DFT results

* TeOI2 (space group P2_1/c), pressure: 1 GPa: r2SCAN-L electron effective mass 0.99 m_0
* TiTaSTe3 (space group P3m1): OFR2 density of states within about 0.2 eV of the Fermi energy 0.664 states/eV per atom
* NbSn2 (space group Fddd), on the lattice of WSn2: r2SCAN mean distance to the closest neighbouring atom 2.820 Å, average distance from the Nb site to its 10 nearest neighbors 2.852 Å
* Re3VS6Se2 (space group P3m1): rVV10 average volume per atom 19 Å³/atom
* Co3Ga (space group Pm-3m): WC net spin moment 1.0 μB per atom
* GaBNP (space group C2/m): r2SCAN theoretical min. direct gap 2.075 eV
* La-Pt-Ni-Pd compound La2Pt8NiPd (space group P6/mmm): PBEsol bulk modulus 196 GPa
* Ga2AlP3 (space group C222): PET-OMat-S (machine-learned potential) Voigt–Reuss–Hill shear modulus 49.02 GPa, VRH Young's modulus 121.4 GPa, VRH Poisson's ratio 0.238, calculated Vickers hardness (empirical relation) 7.403 GPa, longitudinal sound velocity vl (polycrystalline) 6.439 km/s, transverse wave speed cT in a polycrystalline solid 3.776 km/s
* Mn4FeRu3Ni4Sn4 (space group P-43m): r2SCAN E_f -0.2 eV per atom
* Hf-Ti-Ru-Ni compound HfTiRuNi (space group P4mm): PBEsol average volume per atom 15 Å³/atom
* nickel diselenide (NiSe2) (space group Pbca): HSE06 (remark: doubtful: it includes the strain energy of another functional's geometry) E_f -0.2 eV per atom [measured: NiSe2 (Pa-3): formation enthalpy = -26 kcal/mol (298 K)]
* Ta-V compound TaV5 (space group P-3m1): HSE06 theoretical energy band gap 0.0 eV
* Mn2AlSi (space group I4/mmm), spins alternating (001) planes: r2SCAN average volume per atom 13 Å³/atom
* AuAg4 (space group I4/m): SevenNet-l3i5 (machine-learned potential) Voigt–Reuss–Hill shear modulus 22.37 GPa, VRH Young's modulus 62.55 GPa, C11 127.3 GPa, C12 87.83 GPa, C13 91.75 GPa, C33 121.5 GPa
* In2AlN2As (space group P3m1): BEEF-vdW (remark: doubtful) reflectance at 589 nm 45.11 %, refractive index at 589 nm 2.294, refractive index at 193 nm 1.319
* Fe-Co-Pt compound FeCo4Pt (space group P6/mmm), [0001]–[11-20] shear strain: +4.5%: r2SCAN net spin moment 1.8 μB per atom
* BaAg2ZrTeS2Se (space group P1): r2SCAN theoretical min. direct gap 1.737 eV
* GeSiO4 (space group Fdd2), +1.5% [001] uniaxial strain: vdW-DF-cx average volume per atom 15 Å³/atom
* Al5Sb3Te3 (space group Pmm2), ε_biax = +1% in the (001) plane: HSE06 average volume per atom 31 Å³/atom
* Ba-Ag compound BaAg2 (space group Cmmm): PBEsol+D3 (remark: doubtful: it includes the strain energy of another functional's geometry) E_f -0.2 eV per atom
* RuCu2Al3 (space group P-3m1): BEEF-vdW E_f -0.4 eV per atom
* BaCu2O3 (barium copper oxide) (space group Cmmm), ε_biax = +0.5% in the (001) plane: PBEsol density of states within about 0.2 eV of the Fermi energy 0.307 states/eV per atom, energy difference ΔE with respect to the unstrained lattice 0.559 meV per atom, average in-plane stress (σxx + σyy)/2 (tensile > 0) 1.597 GPa
* Hf4ZrTi3O4 (hafnium zirconium titanium oxide) (space group Cm), ε_biax = -1.6% in the (010) plane: MACE-MPA-0 (machine-learned potential) energy difference ΔE with respect to the unstrained lattice 7.280 meV per atom, average in-plane stress (σxx + σyy)/2 (tensile > 0) -5.217 GPa
* L12-ordered Fe3Pt, +4.5% [110] uniaxial strain: LDA Fermi velocity averaged over the Fermi surface 2.928 10⁵ m/s, spin polarisation of the electronic states near the Fermi level -51.94 %, highest spin moment of any atom 2.722 Bohr magnetons [measured: unstrained Fe3Pt (Pm-3m): ordered moment = 2.7 μB (for Fe)]